Compound, Symmetry, System, Functional, Remark, Calculated band gap [eV], experiment
H4NF-I, -, +6.75% shear strain between [1-100] and [0001], GW (G₀W₀@PBE), -, 9.53, -
delta-hafnium nitride, -, -1.6% biaxial strain in the (001) plane, r²SCAN, -, 0.00, "unstrained HfN (Fm-3m): band gap = 0 eV (a metal, no gap)"
ordered In0.25Sc0.75N, P-6m2, -, PBE+D3(BJ)-ATM, -, 1.31, -
BaO (barium oxide), P4/nmm, -, HSE06@PBE, -, 5.11, "BaO (phase not stated): band gap = 3.98 eV (2 K, direct, at X)"
TiO2 (titanium dioxide), P4_2/nmc, on the lattice of HfO2, PBEsol, -, 1.72, "unstrained TiO2 (anatase, I41/amd): band gap = 3.2 eV (bulk)"
fluorite-type nickel disilicide, -, "+3% biaxial strain in the (110) plane, other dimensions held", optB88-vdW, -, 0.00, -
Ge2 O6 Sn1, C2, -, HSE06@PBE, -, 4.38, -
Ca1 O8 Pb1 Pt6, Pm-3, -, r²SCAN, -, 0.00, -
Ge5 Si2 Sn5, Cm, +5.4% shear strain between [100] and [010], PBEsol, -, 0.00, -
O6 Pb2 Sn1 Zr1, P4mm, P4mm order with 67% unlike pairs, HSE06, -, 3.45, -
Li2Fe3TeO8, P63mc, +2.25% biaxial strain in the (0001) plane, PBE, -, 0.00, -
ordered Sn0.5Ge0.25Si0.25, P-4m2, -, HSE06, "doubtful: the step to a band edge, which was taken from another method's bands, may not hold here", 0.61, -
Hf1 O6 V2, P-3m1, -, optB86b-vdW, -, 0.00, -
H4MgZnO4, C2/m, +1.5% uniaxial strain along [010], HSE06@PBE, -, 4.98, -
Mo1 Nb1 Si8 W2, P2/m, +2.25% biaxial strain in the (010) plane, LDA, -, 0.00, -
Ag2 Hg1 Si1 Te4, I-42m, -, r²SCAN+D3(BJ), -, 0.23, -
As4 B2 Ba3, P2_12_12_1, -, PBE0@PBE, -, 2.61, -
cubic calcium titanate, Pm-3m, -, r²SCAN, -, 2.34, CaTiO3 (Pnma): band gap = 3.6 eV (approximate)
Co2 Fe2 Mn1, Fmmm, +0.75% biaxial strain in the (001) plane, PBE, -, 0.00, -
La2 Pb1 S4, I-42d, -3% uniaxial strain along [110], vdW-DF, -, 2.12, -
S1 Se1 Sn1, -, 2D form, HSE06+SOC, -, 1.50, -
Al1 Ga1 O3, Cm, -1.5% uniaxial strain along [001], HSE06@PBE, -, 5.03, "Al1 Ga1 O3 (alloy, R-3c): band gap = 6.45 eV (film, XPS energy-loss onset)"
Al1 Ga1 Hf1 Mo1 O8, Cm, +2.4% biaxial strain in the (010) plane, r²SCAN, -, 1.97, -
ordered Ta0.5Nb0.5Se0.5S0.5Te, P3m1, at 2 GPa, LDA, -, 0.00, -
ordered Sn0.25Ge0.25Si0.5O2, P1, +1% biaxial strain in the (001) plane, GLLB-SC, -, 5.96, -
Al3 As4 B1, Amm2, "+3% biaxial strain in the (100) plane, other dimensions held", GLLB-SC, -, 0.54, -
B1 Be2 F2 O3 Rb1, R32, -2% uniaxial strain along [0001], LDA, -, 5.92, unstrained B1 Be2 F2 O3 Rb1 (R32): optical gap = 7.75 eV (UV absorption edge)
Au1 Ga1 Hf1, P-6m2, -, PBE, -, 0.00, -
SnSi4C5, P3m1, +3.38% shear strain between [1-100] and [11-20], PBE+D3, -, 0.61, -
Au1 Cs1, Pm-3m, -, PBEsol, -, 0.77, "optical gap = 2.6 eV (CsCl type, 298 K)"
ordered Cd0.5Zn0.5Te, P-4m2, -, PBE0@PBE, -, 2.40, -
ordered MoS0.25Se1.75, P3m1, +0.8% biaxial strain in the (0001) plane, optB88-vdW, -, 0.52, -